We ran DFT-PBEsol on a (11-20)-oriented rhombohedral Sn2SSe surface [R-3m, No. 166] (8.3 Å film) and found that its mean distance to the nearest neighbour is 2.671 Å, its distance between the film's outermost nuclei is 6.335 Å and its shortest distance between two atoms is 2.634 Å.
In experiments on undoped SiC (6H, P63mc), the band gap is 3.02 eV (0 K, indirect). When Sb_Si (site 1 of 3) in 6H-SiC (16.7% Sb) is calculated with PBE0@PBE (remark: doubtful), the computed widest gap near the Fermi level is 1.845 eV.
We ran DFT-PBEsol on a (10-10)-oriented trigonal RhK2F6 surface [P-3m1, No. 164] (14.8 Å film) and found that its surface energy is 0.20 J/m2.
When a 2D slab of Ga6Te3Se2S is calculated with HSE06@PBE (remark: doubtful), the ionization energy is 5.74 eV.
When a (100)-oriented orthorhombic Si2CGe surface [Pmn21, No. 31] (8.4 Å film) is calculated with DFT-PBEsol, the computed band gap is 0.32 eV.
When trigonal Mo4S2AsTe5 [P3m1, No. 156] (far pair) is calculated with rVV10 (remark: doubtful: the cell isn't fully relaxed), the computed gap between filled and empty levels is 0.000 eV.
We ran DFT-PBE on ScIn3N4 [Pm-3m] and found that its bulk modulus is 154 GPa.
We ran SevenNet-0 (machine-learned potential) on tetragonal CoRuSi2 [P4/mmm, No. 123] and found that its formation energy is -0.49 eV/atom.
When v_Al[0] (next to 6 Al and 6 Co) in hexagonal Al5Co2 [P63/mmc, No. 194] (28-atom cell) is calculated with AM05, the density of states within about 0.4 eV of the Fermi level is 0.432 states/eV per atom.
We ran PBEsol+D3(BJ) on a (001)-oriented rutile GeO2 surface (5.8 Å film) and found that its ionization energy is 8.14 eV.
We ran DFT (LDA) on a (100) film of Y3Ag2 (about 8 Å thick, with Cu for the outermost Ag) and found that its work function is 3.49 eV.
When hexagonal HfSeTe [P-6m2, No. 187] is calculated with optB88-vdW, the density of states within about 0.4 eV of the Fermi level is 0.424 states/eV per atom.
In the lab, the (110) surface of GaP (F-43m) shows an electron affinity of 3.74 eV ((110) face, photoemission ionisation energy less the band gap). We ran PBEsol+D3(BJ) on a (110)-oriented zinc-blende GaP surface [F-43m, No. 216] (7.8 Å film) and found that its electron affinity is 4.10 eV.
We ran DFT-PBEsol on a (001)-oriented tetragonal AgTa surface [P4/nmm, No. 129] (6.0 Å film) and found that its density of states within about 0.2 eV of the Fermi level is 2.061 states/eV per atom.
When the (110) surface of TiTaRe2 [Fm-3m] (4.5 Å film) is calculated with DFT-r2SCAN, the work function is 4.63 eV.
When a 2D slab of rhombohedral ZnSiS3 [R3m, No. 160] (3 layers) is calculated with optB88-vdW, the cleavage energy is 0.50 J/m2.